Simulation summary

CsIr2P2 (space group I4/mmm) by DFT (PBEsol) -> volume per atom 21.8 Å³ per atom
RbTl2AlF6 (space group Fm-3m) by r2SCAN meta-GGA -> volume per atom 17.4 Å³ per atom
BaCu2O3 (space group P41212) by r2SCAN meta-GGA -> volume per atom 13.9 Å³ per atom
B1 thorium monoantimonide by r²SCAN+rVV10 -> volume per atom 32.0 Å³ per atom; vs experiment: volume = 31.52 Å³/atom (diffraction)
Cs<sub>2</sub>BaEuI<sub>6</sub> (space group R3, rhombohedral) by DFT (PBE) -> volume per atom 65.1 Å³ per atom
LiBiO<sub>2</sub> (space group P4/nmm, tetragonal) by r²SCAN+D4 -> volume per atom 13.8 Å³ per atom; vs experiment: LiBiO2 (Ibam): volume = 14.51 Å³/atom (diffraction)
PdTlLiF6 (space group No. 163) by r2SCAN meta-GGA -> volume per atom 12.8 Å³ per atom
rock-salt calcium sulphide by HSE06 hybrid DFT -> volume per atom 23.1 Å³ per atom; vs experiment: volume = 23.03 Å³/atom (diffraction)
GdYF6 (space group P-3) by r2SCAN meta-GGA -> volume per atom 13.7 Å³ per atom
ZnInSnN3 (space group C222) by r2SCAN meta-GGA -> volume per atom 14.2 Å³ per atom
SrSi6N8 (space group Imm2) by r2SCAN meta-GGA -> volume per atom 11.7 Å³ per atom; vs experiment: volume = 11.64 Å³/atom (diffraction)
TiSnF8 (space group P2/c) by r²SCAN+rVV10 -> volume per atom 13.1 Å³ per atom